First-principles data

Q: What does r2SCAN give for an isolated sheet of MoSe₂?
A: The lattice constant a is 3.321 Å and the height between the outermost atoms is 3.310 Å.

Task: estimate the r2SCAN result for a tin atom occupying an indium lattice site (Sn_In) in Li₂In₂SeS₃ [#5] (Sn doping level: 12.5%).
Answer: lattice constant a 12.81 Å, lattice constant b 5.738 Å, lattice constant c 5.818 Å, mean distance from the doped site to its 4 nearest neighbours 2.616 Å and change in volume per atom 0.832 %

Task: estimate the PBE+D3(BJ) result for Sn substituting for In (site 1 of 2) in gamma-InSe [R3m] (1 in 14).
Answer: lattice constant a 4.036 Å, mean distance from the doped site to its 4 nearest neighbours 2.765 Å and change in volume per atom 0.174 %

Q: What does PBEsol give for OsSe₂ [#205]?
A: The lattice constant a is 5.931 Å, the density is 11.08 g/cm³, the mean distance to the nearest neighbour is 2.463 Å and the shortest distance between two atoms is 2.463 Å.
In experiments on OsSe2 (Pa-3), a = 5.933 Å (pyrite).

Task: estimate the PBEsol result for Al₂AsSb [#156].
Answer: lattice constant a 4.179 Å and lattice constant c 6.883 Å

Q: What does PBEsol give for wurtzite GaP [#186]?
A: The lattice constant a is 3.833 Å and the lattice constant c is 6.319 Å.
Measurements on GaP (P63mc) find a = 3.839, c = 6.34 Å (nanostructure, powder X-ray diffraction).

Task: estimate the PBE result for a fluorine atom occupying an oxygen lattice site (F_O) (site 1 of 5) in Mg₂Zn₃O₅ [#160] (F doping level: 20%).
Answer: lattice constant a 3.310 Å, lattice constant c 42.65 Å, mean distance from the doped site to its 4 nearest neighbours 2.229 Å and change in volume per atom 9.844 %

Task: estimate the LDA result for Ge₂SiC [#160].
Answer: lattice constant a 3.527 Å, lattice constant c 17.93 Å, density 4.781 g/cm³, mean distance to the nearest neighbour 2.093 Å and shortest distance between two atoms 1.987 Å

Q: What does PBE give for a bismuth atom occupying a lutetium lattice site (Bi_Lu) in Cs₂LiLuCl₆ [#225] (site fraction 1/4)?
A: The lattice constant a is 10.60 Å, the mean distance from the doped site to its 6 nearest neighbours is 2.724 Å and the change in volume per atom is 1.413 %.

Task: estimate the LDA result for a phosphorus atom occupying a sulfur lattice site (P_S) (5-fold site) in CuS [#63] (P doping level: 16.7%).
Answer: lattice constant a 3.625 Å, lattice constant b 6.560 Å, lattice constant c 15.82 Å, mean distance from the doped site to its 5 nearest neighbours 2.194 Å and change in volume per atom 0.132 %

Q: What does PBE give for Ga substituting for Ge (6-fold site) in ZrGe3Si2N8 [Imm2] (1 in 6)?
A: The lattice constant a is 5.850 Å, the lattice constant b is 5.934 Å, the lattice constant c is 8.337 Å, the mean distance from the doped site to its 6 nearest neighbours is 2.072 Å and the change in volume per atom is 0.497 %.

Q: What does PBEsol give for Zn₂SSe [#115] (ε_biaxial = -0.8%, strain plane (001))?
A: The lattice constant a is 3.857 Å and the lattice constant c is 5.550 Å.